First-principles data

DFT-HSE06 predicts that orthorhombic AgPS [Pnma] (shear strain of +1.5% between the [010] and [100] directions) has a computed energy band gap of 0.9 eV. r2SCAN+D3(BJ) predicts that trigonal S10Sn4V [P-3m1] (using the VSn4Se10 cell parameters) has a computed energy band gap of 0.0 eV. GW (G0W0 from PBE) predicts that cubic HK [Fm-3m] has a computed energy band gap of 6.1 eV. TM gives Sr5Ag [P4/mmm] (-2% biaxial strain in the (100) plane) a computed energy band gap of 0.0 eV. AM05 gives hexagonal Co7Ti [P-6m2] (remark: doubtful) a computed energy band gap of 0.0 eV. HSE12 gives monoclinic HfSSe2TaTe [Pm] (+2.4% equibiaxial strain in (001), other strain components zero) a computed energy band gap of 0.0 eV. DD-r2SCANH predicts that Hf2SiGeO8 [Pmma] has a computed energy band gap of 4.5 eV. DFT-r2SCAN gives chalcopyrite CuGaTe2 (uniaxial [100] strain of +3%, laterally clamped) a computed energy band gap of 0.6 eV. As measured, unstrained CuGaTe2 (chalcopyrite, I-42d) has a band gap of 1.23 eV. DFT-HSE06 predicts that orthorhombic Ge2Nb2TaV [Immm] has a computed energy band gap of 0.0 eV. M06-SX predicts that body-centered tetragonal In has a computed energy band gap of 0.0 eV. Experimentally, In (I4/mmm) has a band gap of 0 eV (a metal, no gap). DFT-HSE06 predicts that AgAlTe2 [I-42d] (-3% biaxial strain in the (100) plane) has a computed energy band gap of 2.1 eV. Measurements on unstrained AgAlTe2 (I-42d) find a band gap of 2.27 eV (300 K, room-temperature measurement quoted from Tell et al.). optB86b-vdW predicts that tetragonal Al2AsP [P-4m2] has a computed energy band gap of 1.2 eV.